Simulation summary

alpha-MoO3 in Pnma, scheme: MBD-FI, parts: layers by HSE06+TS (on r2SCAN+D4's structures) → exfoliation energy per unit area (HSE06+TS-vdW) 32.52 meV/Å²
Cd3SiO5 in P4/nmm, (101) surface by r2SCAN+rVV10 → semilocal electron affinity χ = E<sub>vac</sub> − E<sub>C</sub> 4.79 eV, ionisation energy I at the semilocal level 6.33 eV
monoclinic Pd<sub>8</sub>Bi<sub>2</sub>Sb in C2/m, monoclinic by r2SCAN, for its lowest face → specific surface energy 0.73 J/m2, Φ 4.31 eV
galaxite (manganese(II) aluminate) by r2SCAN+U → net spin moment 0.0 μB per atom
tetragonal Ca<sub>3</sub>Ti<sub>2</sub>O<sub>7</sub> in I4/mmm, tetragonal by G0W0 from r2SCAN → quasi-particle gap from single-shot GW 3.91 eV [experiment: Ca3Ti2O7 (Cmc21): band gap 3.94 eV (single crystal, 300 K, optical absorption)]
Ag₂MgSiTe₄ in I4̄, tetragonal, face: (1 0 2) by a search for surface states (r2SCAN+rVV10) → calculated energy range of the band gap covered by surface states 0.48 eV, calculated energy by which filled surface states extend into the bandgap 0.25 eV, calculated extension of empty surface states into the gap from the conduction band edge 0.23 eV
tetragonal PuHgBi<sub>2</sub> in P4/nmm, tetragonal by r2SCAN → bulk elastic modulus 53 GPa
orthorhombic VO (vanadium(II) oxide) in Pmmn, orthorhombic by r2SCAN → calculated density 5.72 g cm⁻³, E<sub>coh</sub> per atom 5.98 eV atom⁻¹ [experiment: VO (Fm-3m): density 5.758 g/cm³, cohesive energy 1195 kJ/mol (heats of formation)]